revTPSS predicts that Ba2NiO2F2 (space group I4/mmm) has a calculated bandgap of 0.0 eV.
evGW0@r2SCAN predicts that Cd4PbS5 (space group R3m) has a calculated bandgap of 2.3 eV.
PBEsol+SOC gives MnCu4Al5 (space group P4/mmm) a calculated bandgap of 0.0 eV.
GGA-PBEsol predicts that Hf2Ti2NbN5 (space group R-3m) ((0001) in-plane biaxial strain of +2.4%, no out-of-plane cell relaxation) has a calculated bandgap of 0.0 eV.
HSE03 gives In6N5As (space group P31m) a calculated bandgap of 0.2 eV.
PBEsol+D3(BJ) predicts that Bi8Te3 (space group R-3m) (uniaxial strain ε = -1% along [0001]) has a calculated bandgap of 0.0 eV.
HSE predicts that LiTiRhSn (space group F-43m) has a calculated bandgap of 1.7 eV.
HSE gives rorisite (CaFCl) (space group P4/nmm) (biaxially strained by -2.4% in the (001) plane) a calculated bandgap of 7.3 eV.
r²SCAN predicts that MnRuRhGe (space group F-43m) has a calculated bandgap of 0.0 eV.
Experiment gives MoP (P-6m2) a band gap of 0 eV (a metal, no gap). r²SCAN predicts that MoP (space group I4_1md) has a calculated bandgap of 0.0 eV.
r²SCAN gives Pb4GeSe3Te2 (space group R-3m) a calculated bandgap of 0.6 eV.
HSE predicts that chalcopyrite-type CuPN2 (biaxially strained by +0.8% in the (100) plane) has a calculated bandgap of 3.4 eV.
HSE predicts that LiGaGeSe4 (space group I-4) has a calculated bandgap of 2.9 eV.
GGA-PBEsol gives Y2ScZn6Al6 (space group Fmmm) (uniaxial strain ε = +2.4% along [001]) a calculated bandgap of 0.0 eV.
GGA-PBEsol gives La5Ag4Cd (space group P4/mmm) (biaxially strained by +2% in the (001) plane) a calculated bandgap of 0.0 eV.
HSE06+D3(BJ) gives C34H42N6NiS4 (space group P-1) (at 0.5 gigapascals) a calculated bandgap of 1.3 eV.